Calculated properties

At the r²SCAN level, Mo₂₆V₁₃C₂₆Cl (space group R3̄) (nonmagnetic calculation) shows a theoretical VBM–CBM gap of 0.00 eV.
According to HSE06, CuGe2P3 (space group Cc) has a theoretical VBM–CBM gap of 0.66 eV. Measurements on CuGe2P3 (phase not stated) find a band gap of 0.9 eV (298 K).
According to r²SCAN, Sn₂MgO₃ (space group Pnma) has a theoretical VBM–CBM gap of 1.29 eV.
At the r²SCAN level, Ni₈LaP₂ (space group C2/m) shows a theoretical VBM–CBM gap of 0.00 eV.
According to r2SCAN+rVV10, MgBiSb (space group P4/nmm) has a theoretical VBM–CBM gap of 0.00 eV.
According to r2SCANh, Ag₂BaO₂ (space group I4₁/amd) has a theoretical VBM–CBM gap of 2.92 eV.
At the GW (G0W0@r2SCAN) level, CuBaSiTe₃ (space group Pc) (start: r²SCAN) shows a theoretical VBM–CBM gap of 2.20 eV. When CuBaSiTe3 (monoclinic) is measured, the band gap is 1.65 eV.
According to HSE06, GaAl2P3 (space group Cc) has a theoretical VBM–CBM gap of 2.29 eV.
At the HSE06 level, PdTa₂S₆ (space group C2/m) shows a theoretical VBM–CBM gap of 0.31 eV. Experimentally, PdTa2S6 (C2/m) has a band gap of 0.82 eV (nanostructure, 3 layers).
At the HSE06 level, PtMgF₆ (space group R3̄) shows a theoretical VBM–CBM gap of 4.73 eV.
At the HSE06 level, Zn₄Cd₁₁CaSe₁₆ (space group I4̄2m) shows a theoretical VBM–CBM gap of 1.83 eV.
At the r2SCAN0 level, Mg₇Ca₂₄SrO₃₂ (space group Fmmm) shows a theoretical VBM–CBM gap of 6.71 eV.
According to r²SCAN, Nb₂Ti₃Ge₃ (space group P6₃/mcm) has a theoretical VBM–CBM gap of 0.00 eV.
According to GW (G0W0@HSE06), Zr₃O₃N₂ (space group Cmcm) (start: HSE06) has a theoretical VBM–CBM gap of 4.73 eV.
At the TASK level, BaNd2CuO5 (space group P4/mbm) (remark: 4f levels left out) shows a theoretical VBM–CBM gap of 1.51 eV.
According to HSE06, Al2SiO5 (space group Pnnm) has a theoretical VBM–CBM gap of 6.83 eV. Experimentally, Al2SiO5 (Pnnm) has a band gap of 9.2 eV (andalusite, 300 K, normal-incidence specular reflectance).
According to GGA-PBEsol, pyrite-type RhTe₂ has a theoretical VBM–CBM gap of 0.00 eV. Experimentally, it has a band gap of 0 eV (pyrite type, a metal, no gap).
According to r²SCAN, Al₃Bi₅Br₁₂ (space group R3̄c) has a theoretical VBM–CBM gap of 1.83 eV.
According to DD-r2SCANH with spin-orbit coupling, Na₂RbP (space group Pmmn) has a theoretical VBM–CBM gap of 1.32 eV.
According to HSE06, Tl6TeO6 (space group R-3) has a theoretical VBM–CBM gap of 2.53 eV.
According to HSE06, Li5SbO5 (space group C2/m) has a theoretical VBM–CBM gap of 5.07 eV.
At the r²SCAN level, Ta15Al (space group Pm-3m) shows a theoretical VBM–CBM gap of 0.00 eV.
According to G0W0 with spin-orbit coupling, PbTeO3 (space group P41) has a theoretical VBM–CBM gap of 4.04 eV.
At the r2SCANh level, SnZn₁₅Ge₁₆As₈P₂₄ (space group P1) (nonmagnetic calculation) shows a theoretical VBM–CBM gap of 0.70 eV.
According to HSE06+D3, B₃₁AsN₃₂ (space group Imm2) has a theoretical VBM–CBM gap of 1.46 eV.
At the HSE06 level, Cu₂YTe₃ (space group C2/m) shows a theoretical VBM–CBM gap of 0.00 eV.
At the DD-r2SCANH with spin-orbit coupling level, chalcopyrite GaCuTe₂ shows a theoretical VBM–CBM gap of 1.02 eV. When it is measured, the band gap is 1.18 eV (chalcopyrite).
At the r2SCAN+rVV10 level, CaC2-type LaC₂ shows a theoretical VBM–CBM gap of 0.00 eV. Measurements on LaC2 (I4/mmm) find a band gap of 0 eV (tI6 (CaC2 type), a metal, no gap).
According to HSE06, Ca4(CN2)N2 (space group Pnma) has a theoretical VBM–CBM gap of 2.79 eV.
According to r²SCAN, orthorhombic-II HfO₂ has a theoretical VBM–CBM gap of 3.97 eV. In the lab, HfO2 (phase not stated) shows a band gap of 5.78 eV.
At the HSE06 with spin-orbit coupling level, InSiSe₃ (space group R3̄) shows a theoretical VBM–CBM gap of 1.73 eV.
According to r²SCAN, NbHf₄N₅ (space group I4/m) has a theoretical VBM–CBM gap of 0.00 eV.